formula & space group & case & theory & remark & result & measured \\
\hline
NaLiTaNbS$_6$ & R3, #146 & - & MACE-MPA-0+D3(BJ) (machine-learned potential) & without LO-TO splitting & highest phonon wavenumber at q = 0 (without LO–TO splitting) 448 cm-1 & - \\
LaYV$_8$B$_2$ & P6/mmm, #191 & - & PBE & - & atomic volume 15.5 Å³ per atom & - \\
rhombohedral TiBiFe2O6 & R3 & at 3 gigapascals & PET-OMat-S (machine-learned potential) & not the ground state & atomic volume 11.9 Å³ per atom & - \\
Al$_5$InSb$_4$As$_2$ & Cm, #8 & - & PBEsol & - & formation energy -0.17 eV/atom & - \\
SiWO$_4$ & Cmmm, #65 & - & LDA & - & mass per unit volume 8.281 g/cc; ⟨d$_{NN}$⟩ 1.800 angstrom; unit-cell parameter a 6.321 angstrom; b lattice parameter 6.558 angstrom; c-axis length 2.669 angstrom; ⟨d⟩ from the W site to its 6 NNs 2.013 angstrom & - \\
BaPbTi2O6 & Pmm2 & +3% biaxial strain in the (100) plane & AM05 & doubtful: it relaxed to a cell whose proportions differ from the given one's by over 8% & calculated E$_{gap}$ 2.01 eV & - \\
Mn$_6$InSb & P$\bar{6}$m2, #187 & ferromagnetic & MS2 & - & magnetization M 1.26 Bohr magnetons per atom & - \\
V$_3$In$_9$Si & P6$_3$/mmc, #194 & - & PBE & - & magnetization M 0.00 Bohr magnetons per atom & - \\
SrCaZr$_2$O$_6$ & I$\bar{4}$2m, #121 & - & PBE & - & formation energy -3.27 eV/atom & - \\
Fe2Co3Ni3 & P4mm & +3% biaxial strain in the (001) plane, other dimensions held & PBEsol & - & electronic DOS in a window of about ±0.2 eV centered on the Fermi energy 0.808 states/eV per atom; spin polarization near the Fermi level -58.50 %; highest spin magnetic moment among all atomic sites 2.758 μ_B; energy difference ΔE with respect to the unstrained lattice 26.67 meV/atom; average in-plane normal stress (+ tensile, − compressive) 12.80 GPa & - \\
ScIn$_2$Al$_2$N$_5$ & R3m, #160 & - & MS2 & - & electron band mass 0.20 mₑ & - \\
WMoO6 & Pmn21 & +1% biaxial strain in the (010) plane & HSE06@PBE & - & calculated E$_{gap}$ 3.16 eV & - \\
Ge$_2$ZrSiO$_6$ & Pmm2, #25 & at the lattice parameters of Ge$_2$ZrTiO$_6$ & r2SCAN & - & electron band mass 0.43 mₑ & - \\
CoWP & Pnma & +1% uniaxial strain along [010], other dimensions held & CHGNet 0.3.0 (machine-learned potential) & doubtful: it relaxed to a cell whose proportions differ from the given one's by over 8% & energy difference ΔE with respect to the unstrained lattice 0.736 meV/atom; uniaxial stress (+ tensile, − compressive) 1.873 GPa & - \\
HfZrMo$_4$N$_6$ & R3, #146 & (0001) biaxial strain, ε = -0.8% & PET-OMat-S (machine-learned potential) & - & energy difference ΔE with respect to the unstrained lattice 1.947 meV/atom; average in-plane normal stress (+ tensile, − compressive) -3.689 GPa & - \\
Ge$_4$S$_5$TeSe$_2$ & Cm, #8 & - & PET-OMat-S (machine-learned potential) & - & B$_0$ 44 GPa & - \\
Pb$_2$SbNbO$_6$ & Amm2, #38 & - & PBEsol & - & electron band mass 0.58 mₑ & - \\
chalcopyrite magnesium silicon nitride & I$\bar{4}$2d, #122 & -0.5% axial strain in the [001] direction & HSE06@PBE & - & calculated lowest direct bandgap 4.978 eV & MgSiN2 (Pna21): smallest direct gap 6.35 eV (film, optical transmittance) \\
half-Heusler yttrium platinum bismuthide & - & (111) biaxial strain, ε = -3% & PET-OMat-S (machine-learned potential) & - & atomic volume 24.7 Å³ per atom & - \\
AlB7N8 & Imm2 & - & MACE-MPA-0 (machine-learned potential) & doubtful: it includes the strain energy of another functional's geometry & formation energy -1.06 eV/atom & - \\
MgB$_2$I$_8$ & P$\bar{3}$m1, #164 & - & PBE+D3(BJ) & - & calculated lowest direct bandgap 0.918 eV & - \\
ReTe2 & P63/mmc & - & MACE-MPA-0 (machine-learned potential) & doubtful: it includes the strain energy of another functional's geometry & formation energy 0.21 eV/atom & - \\
MgZnO2 & P3m1 & -1.5% uniaxial strain along [1-100] & GLLB-SC & - & calculated E$_{gap}$ 3.84 eV & MgZnO2 (alloy, P63mc): band gap 4.5 eV (film) \\
tin(IV) nitride & I$\bar{4}$3d, #220 & - & PET-OMat-S+D3(BJ) (machine-learned potential) & - & lowest q = 0 optical phonon frequency ν$_{opt}$ (minus sign if imaginary) 69.05 cm-1 & - \\
chalcopyrite BeGeP$_2$ & - & +1.5% axial strain in the [001] direction & SCAN & - & energy difference ΔE with respect to the unstrained lattice 1.651 meV/atom; uniaxial stress (+ tensile, − compressive) 2.091 GPa & - \\
TaAl & R$\bar{3}$m, #166 & - & WC & - & electronic DOS in a window of about ±0.2 eV centered on the Fermi energy 0.618 states/eV per atom; Fermi velocity averaged over the Fermi surface 4.890 10⁵ m/s & - \\
ST12 germanium & - & +2.4% axial strain in the [110] direction & CHGNet 0.3.0 (machine-learned potential) & doubtful: it relaxed to a cell whose proportions differ from the given one's by over 8% & lowest q = 0 optical phonon frequency ν$_{opt}$ (minus sign if imaginary) 17.20 cm-1 & - \\
Cu$_2$WS$_2$Se$_2$ & - & 2D sheet, -1.6% equibiaxial in-plane strain & PBE & doubtful: the differences between the cells may be largely numerical noise or rounding & electron band mass 1.15 mₑ & - \\
Mg$_2$SnPF$_3$ & P4/mmm, #123 & - & SevenNet-l3i5 (machine-learned potential) & - & lowest q = 0 optical phonon frequency ν$_{opt}$ (minus sign if imaginary) -244.4 cm-1 & - \\
HfSn$_3$O$_8$ & Pm, #6 & -1.6% axial strain in the [100] direction & PBE & - & unit-cell parameter a 5.827 angstrom; b lattice parameter 3.988 angstrom; c-axis length 9.547 angstrom; mass per unit volume 4.960 g/cc; ⟨d$_{NN}$⟩ 1.997 angstrom; shortest O–neighbor distance in the first coordination shell 1.930 angstrom & - \\
WReS4 & P-6m2 & at 1.5 GPa & optB88-vdW & - & electronic DOS in a window of about ±0.2 eV centered on the Fermi energy 0.633 states/eV per atom & - \\
Lu$_2$TaNbO$_8$ & Immm, #71 & +1.2% axial strain in the [001] direction & PBEsol & - & calculated E$_{gap}$ 2.37 eV & - \\